According to vdW-DF3-opt2, Rn (space group P63/mmc) has an elastic stiffness c13 of 1.90 GPa, an elastic stiffness c33 of 9.14 GPa, an elastic stiffness c44 of 2.08 GPa and a Poisson's ratio (Hill) of 0.263.
According to LDA, MnCo2Pb (space group Fm-3m) has an electronic density of states near the Fermi level (within about 0.2 eV) of 0.410 states/eV per atom, a Fermi-surface average of vF of 4.825 10⁵ m/s, a spin polarisation in the vicinity of the Fermi level of 56.01 % and a maximum site-projected spin moment of 3.226 Bohr magnetons.
At the HSEsol level, Pb2CdHgSe4 (space group I-42m) shows a computed bandgap of 0.9 eV.
According to PBEsol, U2BiN2 (space group I4/mmm) (+0.8% biaxial strain in the (001) plane) has an out-of-plane strain normal to (001) of -0.798 %.
According to MACE-MPA-0 (machine-learned potential), Rb2LiScH6 (space group Fm-3m) has a lowest Γ-point phonon frequency excluding acoustic modes (imaginary reported as negative) of 91.19 1/cm.
According to HSE06@PBE, SrAlGeH (space group P3m1) (+1% biaxial strain in the (10-10) plane) has a computed smallest valence-to-conduction band gap at the same k-point of 1.679 eV.
According to r2SCAN, In2B2Al3P7 (space group R3m) has an E_f of -0.3 eV atom⁻¹.
According to MS0, BaSr2CaS4 (space group Cmmm) has an atomic volume of 28 Å³/atom.
According to r2SCAN, CdNiO2 (space group Pmmm) has a computed bandgap of 0.7 eV.
According to PBEsol, YInN2 (space group C2/m) has a hole effective mass mh* harmonically averaged over directions of 0.616 m_0.
According to HSEsol, SrCu2O2 (space group I41/amd) has a computed bandgap of 3.2 eV. In the lab, it shows a band gap of 3.3 eV.
At the LDA level, CaMgCo4 (space group F-43m) (+1.5% uniaxial strain along [001]) shows an electronic density of states near the Fermi level (within about 0.2 eV) of 1.478 states/eV per atom, a spin polarisation in the vicinity of the Fermi level of -51.52 %, a maximum site-projected spin moment of 1.268 Bohr magnetons, a MCA energy (positive for easy-axis anisotropy) of 0.050 meV per atom, a MCA energy density (+ easy axis, − easy plane) of 0.599 MJ/m³ and a local orbital moment on the most magnetic species of 0.101 Bohr magnetons.